Co4UB4 (P4_2/nmc, no. 137) by r²SCAN => volume per atom 9.8 Å³ per atom; vs measured: volume 10.16 Å³/atom (diffraction)
BeMg2Te3 (Cmc2_1, no. 36) by r²SCAN+rVV10 => volume per atom 29.3 Å³ per atom
Ra5Hg3Sb (Cmmm) by r²SCAN+D4 => volume per atom 43.0 Å³ per atom
Pb2ZnSi2O7 (P42/mnm) by r²SCAN => volume per atom 14.3 Å³ per atom
Cu2SrO2 (C2/m, no. 12) by r²SCAN => volume per atom 16.6 Å³ per atom
NaLi6Pb8Cl24 (P-1) by HSEsol => volume per atom 25.9 Å³ per atom
ZrSr3F10 (Cmcm, no. 63) by r²SCAN => volume per atom 13.8 Å³ per atom
Nb4CoS4 (C2/m, no. 12) by r²SCAN => volume per atom 19.7 Å³ per atom
Pt7Fe2 (P-31m, no. 162) by r²SCAN => volume per atom 14.8 Å³ per atom
Fe8La8Ba4O29 (P2, no. 3) by r²SCAN+U => volume per atom 13.3 Å³ per atom
Zr5AgHg2 (I4/mcm) by r²SCAN => volume per atom 21.7 Å³ per atom
Ta7Te4Se9 (P1) by r²SCAN+rVV10 => volume per atom 22.7 Å³ per atom